Computed values

With r²SCAN, we obtain for PaNiSi [No. 187] a cell volume per atom of 17.6 Å3/atom.
With r²SCAN, we obtain for Zr2Ir2In [No. 127] a cell volume per atom of 19.0 Å3/atom.
Calculations on CuSbS2 [Pnma] with DD-RSH-CAM with spin-orbit coupling yield a theoretical band gap of 1.82 eV. In the lab, CuSbS2 (Pnma) shows a band gap of 1.5 eV.
Calculations on SrAcCuH6 [No. 107] with r2SCANh yield a theoretical band gap of 1.22 eV.
With r²SCAN, we obtain for Cu4Sc2S5 [No. 36] a cell volume per atom of 17.0 Å3/atom.
Calculations on GeS2OF6 [No. 1] with HSE06 yield a theoretical band gap of 4.36 eV.
Calculations on CeCr2Si2C [No. 123] with r²SCAN yield a formation energy per atom of -0.44 eV per atom.
Calculations on TlV(SO4)2 [C2/m] with r2SCAN+U (remark: the magnetic order is undecided) yield a net spin moment of 0.00 μ_B/atom.
With r²SCAN, we obtain for Rb2Pd7As4 [R-3m] a net spin moment of 0.00 μ_B/atom.
With PBE, we obtain for tolovkite (IrSbS) [P213] a net spin moment of 0.00 μ_B/atom.
With r2SCAN+rVV10, we obtain for Hg2IBr [No. 107] a cell volume per atom of 32.6 Å3/atom.
Calculations on Fe3CrO6 [P1] with r2SCAN+U yield a theoretical band gap of 1.72 eV.
With r²SCAN, we obtain for Fe2BeGe2 [No. 62] a K0 of 121 GPa.
With PBE, we obtain for Ba2ZnBi2 [No. 72] a theoretical direct band gap of 0.37 eV.
With HSE06, we obtain for BaGa2Sb2O7 [No. 155] a theoretical band gap of 4.38 eV.
With HSE06, we obtain for AgAsSeS [No. 9] a theoretical direct band gap of 1.26 eV.
With PBE, we obtain for V3Mn3B2C [P-62m] a shear modulus of 205 GPa and a modulus of elasticity in tension of 499 GPa.
With PBEsol+DMFT at 600 K, paramagnetic, we obtain for BaLaMnO4 [No. 107] (double counting: following, kelvin: 600) an Eg (DMFT, paramagnetic) of 0.5 eV, a maximum single-axis long-lived local moment of the paramagnetic phase from DMFT of 3.9 μ_B and a maximum instantaneous local moment along a single axis (DMFT) of 3.95 μ_B.
Calculations on Na2CaS2 [Pbcn] with r²SCAN yield a formation energy per atom of -1.61 eV per atom.
Calculations on TiMnFe [No. 63] with PBE yield a cell volume per atom of 12.5 Å3/atom.
Calculations on Na3VO2(HIO6)·5H2O [No. 2] with r2SCAN+rVV10 yield a net spin moment of 0.00 μ_B/atom.
With PBE, we obtain for MnNbF6 [No. 225] a calculated density of 3.13 g cm⁻³, an E_hull (compound itself excluded from the hull) of 24 meV atom⁻¹ and a cohesive energy (E_coh) of 4.98 eV per atom.
Calculations on MnOsIr3 [No. 8] with r²SCAN yield a largest local moment of 3.40 μ_B, a magnetisation μ0M of 0.00 T, a magnitude of the spin polarization at the Fermi level of 0.0 % and an E(lowest non-FM order) − E(FM) of -95 meV per magnetic atom.
Calculations on BaNi3In5 [No. 191] with r²SCAN yield a K0 of 47 GPa.
Calculations on Ra2BaCl6 [No. 189] with HSE06 yield a theoretical direct band gap of 5.89 eV.
With HSE06, we obtain for Sr3Mn2Sb2Te2 [No. 160] a theoretical band gap of 1.13 eV.
With PBEsol against the same mixture, we obtain for Pt2SnSi [No. 31] (compare: mixture) a formation energy with respect to competing phases (PBEsol) of 42 meV atom⁻¹.
With r²SCAN, we obtain for Na2TlBSe4 [No. 82] a calculated density of 4.62 g cm⁻³, an E_hull (compound itself excluded from the hull) of 44 meV atom⁻¹ and a cohesive energy (E_coh) of 3.22 eV per atom.
With r²SCAN, we obtain for AgTeF6 [Fm-3m] a weight fraction released as F2 in the first step of 5.4 %.
With r²SCAN, we obtain for AlTaO4 (aluminum tantalate) [No. 88] a calculated density of 7.86 g cm⁻³ and a cohesive energy (E_coh) of 6.97 eV per atom. When AlTaO4 (alumotantite, Pbcn) is measured, the density is 7.47 g/cm³.
Calculations on GdCoSi2 [No. 63] with r²SCAN yield a calculated density of 6.92 g cm⁻³, an E_hull (compound itself excluded from the hull) of 5 meV atom⁻¹, a cohesive energy (E_coh) of 5.24 eV per atom and a DOS(EF) of 0.41 per eV per atom.
With r2SCAN+rVV10, we obtain for RbGeBr3 (rubidium germanium bromide) [No. 160] a cell volume per atom of 33.7 Å3/atom. Measurements on RbGeBr3 (Pna21) find a volume of 34.80 Å³/atom (diffraction).